DFT-PBEsol run on Sn2TiO4 (space group P42/mbc, tetragonal) finished: volume = 15.2 Å³ per atom
rev-vdW-DF2 run on Ga2TeS (space group P3m1), P3m1 order with 33% unlike pairs finished: energy relative to the P63mc order = 0.647 meV/atom
DFT-PBEsol run on Sc5In4Ge (space group P4/mmm, tetragonal), biaxially strained by +3% in the (110) plane finished: theoretical band gap = 0.00 eV
DFT-HSE06 run on SnGeTe3 (space group P-31m, trigonal), -3% (0001) biaxial strain, out-of-plane dimension fixed finished: theoretical band gap = 0.00 eV
PET-OMAD-S (machine-learned potential) run on Zr2IrRu3 (space group R-3m, rhombohedral), +1.5% (0001) biaxial strain, out-of-plane dimension fixed finished: energy relative to the unstrained cell = 11.48 meV/atom, mean in-plane stress, positive in tension = 7.296 GPa
DFT-HSE06 run on CoNi2Rh3Al6 (space group Pm, monoclinic) finished: density of states within about 0.4 eV of the Fermi level = 0.210 states/eV per atom, spin polarisation near the Fermi level = 12.13 %, largest spin moment on one atom = 1.481 μB
HISS run on Nb3Ru5Ni4 (space group Pmmm, orthorhombic) finished: theoretical band gap = 0.00 eV
vdW-DF-C09 run on elpasolite cesium silver bismuth chloride, biaxially strained by -0.75% in the (001) plane finished: volume = 30.5 Å³ per atom [expt.: unstrained Cs2AgBiCl6 (Fm-3m): volume = 31.43 Å³/atom (293 K, diffraction)]